## V12O29 [C2/m]
r²SCAN+U results
atomic volume: 11.8 Å^3/atom

## SrAg2MnV2O8 [C2/c]
r²SCAN+U results
atomic volume: 13.5 Å^3/atom
measured: volume 13.45 Å³/atom (diffraction)

## NaReO4 [P21/c]
r²SCAN+rVV10 results
atomic volume: 15.0 Å^3/atom

## CsLiZn3O4 [Cm]
r²SCAN results
atomic volume: 13.2 Å^3/atom

## Sr3P14 [P2_1/c]
r²SCAN results
atomic volume: 23.8 Å^3/atom

## BaMgH4 [Cmcm]
r²SCAN results
atomic volume: 13.5 Å^3/atom

## ScCrO3 (scandium chromite) [Pnma]
r²SCAN+U results
atomic volume: 10.0 Å^3/atom

## Rb2AgVCl6 [P-3m1]
HSE results
atomic volume: 29.6 Å^3/atom

## BaCaSn [Pnma]
r²SCAN+rVV10 results
atomic volume: 37.6 Å^3/atom

## NiRhF6 [R-3]
r²SCAN+U results
atomic volume: 11.9 Å^3/atom

## BaZr(BO3)2 (barium zirconium borate) [R-3c]
HSE results
atomic volume: 13.2 Å^3/atom
measured: BaZr(BO3)2 (R3c): volume 13.07 Å³/atom (diffraction)

## Ca4SbAsO [I4mm]
r²SCAN+rVV10 results
atomic volume: 24.0 Å^3/atom

## SrFeSbO5 [C2/c]
r²SCAN+U results
atomic volume: 13.7 Å^3/atom

## zinc-blende cadmium selenide [F-43m]
r²SCAN+rVV10 results
atomic volume: 28.4 Å^3/atom
measured: CdSe (P63mc): volume 28.05 Å³/atom (diffraction)

## VWO4 [Pbcn]
r²SCAN+U+rVV10 results
atomic volume: 10.5 Å^3/atom

## BaGdCl5 [C2/c]
r²SCAN+rVV10 results
atomic volume: 25.6 Å^3/atom